formula & space group & system & theory & remark & theoretical band gap [eV] & experiment \\
\hline
beta-Al2TiO5 & Cmcm & -1.2% biaxial strain in the (001) plane & hybrid DFT (HSE06) & - & 4.8 & - \\
hexagonal YCo$_{3}$Ni$_{2}$ & #191 & spins 120° order & SOGGA & - & 0.0 & - \\
Pt4GeTe5 & R-3m & +1.2% biaxial strain in the (11-20) plane & hybrid DFT (HSE06) & - & 0.0 & - \\
HfFeAl5 & P4/mmm & -1.2% biaxial strain in the (110) plane & PBEsol+DMFT & - & 0.0 & - \\
Cu3VSe2Te2 & I-4m2 & - & hybrid DFT (HSE06) & - & 1.3 & - \\
rhombohedral Ag$_{3}$NO$_{3}$Se & #161 & +1.5% uniaxial strain along [1-100], other dimensions held & hybrid DFT (HSE06) & - & 1.8 & - \\
orthorhombic Cs$_{2}$Cu$_{2}$HfSe$_{4}$ & #21 & - & hybrid DFT (HSE06) & - & 2.8 & - \\
orthorhombic Cu$_{3}$Mo$_{13}$ & #38 & +2.25% shear strain between [100] and [001] & hybrid DFT (HSE06) & - & 0.0 & - \\
K2CP2 & I4/mmm & - & DD-r²SCANH & - & 3.2 & - \\
rhombohedral TiBi$_{2}$ScO$_{6}$ & #146 & on the lattice of TiBi2FeO6 & hybrid DFT (HSE06) & doubtful: a missing or small moment may come from starting with too little spin, or none & 0.0 & - \\
rhombohedral ZnMn$_{2}$TiO$_{6}$ & #146 & +0.75% biaxial strain in the (0001) plane & revPBE0 & - & 3.4 & - \\
low-temperature monoclinic BaBiO3 & P21/c & +1% biaxial strain in the (001) plane & DFT (r2SCAN) & - & 0.3 & - \\
AgGaSe2 & Ibam & - & r²SCANh & - & 2.1 & AgGaSe2 (chalcopyrite, I-42d): band gap 1.8 eV (298 K) \\
Nb2MoWS6Se2 & P1 & -1% biaxial strain in the (001) plane & HSE06+D3(BJ) & doubtful & 0.3 & - \\
C6I6 & P21/c & -1.5% biaxial strain in the (001) plane & TPSSh & - & 1.9 & - \\
rhombohedral BaMgZn$_{2}$ & #160 & - & HISS & - & 0.0 & - \\
rhombohedral HgGaSbTe & #160 & - & hybrid DFT (HSE06) & - & 0.2 & - \\
Pd8Ni3Pt & P1 & +0.8% uniaxial strain along [100] & hybrid DFT (HSE06) & - & 0.0 & - \\
tetragonal CoCuO$_{4}$ & #109 & at 12 GPa & hybrid DFT (HSE06) & - & 0.0 & - \\
tetragonal CdMnGe & #129 & on the lattice of CdMnSi & r²SCAN+rVV10 & - & 0.0 & - \\
orthorhombic CrSn$_{2}$TaO$_{8}$ & #71 & - & hybrid DFT (HSE06) & - & 3.2 & - \\
TaVSi2As2 & P4mm & +3.6% biaxial strain in the (110) plane & hybrid DFT (HSE06) & - & 0.0 & - \\
Sr3V2O8 & C2 & +0.8% biaxial strain in the (001) plane & DFT (r2SCAN) & - & 4.0 & unstrained Sr3V2O8 (R-3m): band gap 3.45 eV (powder, 295 K, UV-visible diffuse reflectance) \\
rocksalt barium sulfide & #225 & +2.4% biaxial strain in the (111) plane & QSGW & - & 4.1 & unstrained BaS (rock salt, Fm-3m): band gap 3.8 eV \\